DFT results

[TPSS] rhombohedral bismuth ferrite (space group R3c, rhombohedral), +0.75% biaxial strain in the (0001) plane: hole mass (harmonic mean over directions) = 3.204 m_e, largest spin moment on one atom = 3.755 μB; vs observed: unstrained BiFeO3 (rhombohedrally distorted perovskite, R3c): ordered moment 4.11 μB (single crystal, for Fe)
[rev-vdW-DF2] NiSnCl6 (space group R3), on the lattice of NiSnBr6 (remark: doubtful): hole mass (harmonic mean over directions) = 5.774 m_e
[DFT-PBEsol] monoclinic ordered Ge2.5Si0.5N4 (space group Pm, monoclinic), +1% biaxial strain in the (100) plane (remark: doubtful): hole mass (harmonic mean over directions) = 1.786 m_e
[DFT-PBEsol] In4SiO8 (space group C2/m), at 1.5 GPa (remark: doubtful): hole mass (harmonic mean over directions) = 3.566 m_e
[DFT-PBEsol] monoclinic TaNbO5 (space group Pm, monoclinic), +1.6% biaxial strain in the (001) plane (remark: doubtful): hole mass (harmonic mean over directions) = 2.202 m_e
[rev-vdW-DF2] CsPbFBr2 (space group P4/mmm), -2.25% uniaxial strain along [110]: hole mass (harmonic mean over directions) = 0.218 m_e, energy relative to the unstrained cell = 0.937 meV/atom, uniaxial stress, positive in tension = -0.367 GPa
[DFT-r2SCAN] HfSSe (space group P3m1): hole mass (harmonic mean over directions) = 0.322 m_e
[PBE+D3(BJ)] trigonal ordered In0.25Ga0.75Te (space group P3m1, trigonal) (remark: doubtful: the gap is so narrow that the bands may be inverted): hole mass (harmonic mean over directions) = 0.097 m_e
[DFT-PBE] trigonal ordered Mg0.5Zn0.5Se (space group P3m1, trigonal): hole mass (harmonic mean over directions) = 0.394 m_e
[DFT-PBE] rhombohedral BiGaO3 (space group R-3c, rhombohedral): hole mass (harmonic mean over directions) = 1.027 m_e
[rev-vdW-DF2] Mg2SnGeO4 (space group Cm), -2% uniaxial strain along [100] (remark: doubtful): hole mass (harmonic mean over directions) = 0.662 m_e
[PBE+D3(BJ)] rhombohedral AuInCl4 (space group R-3m, rhombohedral): hole mass (harmonic mean over directions) = 2.053 m_e
[DFT (LDA)] Cd3ZnS3Se (space group Pm), +1.5% uniaxial strain along [010]: hole mass (harmonic mean over directions) = 0.343 m_e, energy relative to the unstrained cell = 0.815 meV/atom, uniaxial stress, positive in tension = 0.767 GPa
[MS2] SiSn (space group F-43m): hole mass (harmonic mean over directions) = 0.141 m_e
[optB88-vdW] trigonal ordered Zn0.5Cd0.5Te (space group P3m1, trigonal): hole mass (harmonic mean over directions) = 0.198 m_e
[r2SCAN+rVV10] Pb4S2SeTe (space group Pm), +0.75% biaxial strain in the (100) plane: hole mass (harmonic mean over directions) = 0.235 m_e, energy relative to the unstrained cell = 0.649 meV/atom, mean in-plane stress, positive in tension = 0.478 GPa
[DFT-PBE] orthorhombic NaTlZn2F6 (space group Pmm2, orthorhombic), at 2.5 GPa (remark: doubtful): hole mass (harmonic mean over directions) = 1.579 m_e
[DFT-r2SCAN] monoclinic ordered In0.2Ga0.4Al0.4As (space group Cm, monoclinic): hole mass (harmonic mean over directions) = 0.184 m_e
[DFT (LDA)] tetragonal ordered Cs0.5Rb1.5HBr (space group I4/mmm, tetragonal): hole mass (harmonic mean over directions) = 1.118 m_e, shear modulus (Hill average) = 8.72 GPa, Young's modulus (Hill average) = 22.41 GPa, elastic constant C11 = 41.76 GPa, elastic constant C12 = 4.90 GPa
[DFT-PBEsol] tetragonal KAuRe2O8 (space group I-4, tetragonal): hole mass (harmonic mean over directions) = 3.977 m_e
[DFT-PBEsol] monoclinic HfGe2Si3N8 (space group Cm, monoclinic), +2.4% uniaxial strain along [001] (remark: doubtful): hole mass (harmonic mean over directions) = 0.816 m_e
[DFT-PBEsol] LaYSc2O6 (space group P-3m1), +3.6% shear strain between [11-20] and [0001] (remark: doubtful): hole mass (harmonic mean over directions) = 1.634 m_e
[DFT-r2SCAN] hexagonal ordered YIn0.5Ga0.5O3 (space group P-6m2, hexagonal), +2% uniaxial strain along [11-20], other dimensions held: hole mass (harmonic mean over directions) = 1.228 m_e, energy relative to the unstrained cell = 3.962 meV/atom, uniaxial stress, positive in tension = 4.685 GPa
[RPBE] monoclinic Al3P2As (space group Cm, monoclinic): hole mass (harmonic mean over directions) = 0.315 m_e
[DFT-PBEsol] Bi2SeTe2, sheet: hole mass (harmonic mean over directions) = 0.322 m_e
[DFT-PBE] chalcopyrite-type NaPN2, -2.4% biaxial strain in the (001) plane, other dimensions held (remark: doubtful): hole mass (harmonic mean over directions) = 1.808 m_e
[DFT-PBEsol] rhombohedral Zn2ZrSiO6 (space group R3, rhombohedral): hole mass (harmonic mean over directions) = 2.961 m_e
[DFT-PBEsol] monoclinic ordered SnS1.25Se0.75 (space group Cm, monoclinic), -1.6% biaxial strain in the (001) plane (remark: doubtful): hole mass (harmonic mean over directions) = 0.680 m_e
[LAK] monoclinic ZrSnO4 (space group C2, monoclinic) (remark: doubtful): hole mass (harmonic mean over directions) = 3.458 m_e
[DFT-PBE] InGaAlSb3 (space group Cm): hole mass (harmonic mean over directions) = 0.061 m_e
[PBE+D3(BJ)] orthorhombic ordered Mg0.4Zn0.6O (space group Imm2, orthorhombic), +1% uniaxial strain along [100] (remark: doubtful): hole mass (harmonic mean over directions) = 1.272 m_e
[DFT (LDA)] SrTiO3 (space group R3m) (remark: doubtful): hole mass (harmonic mean over directions) = 1.126 m_e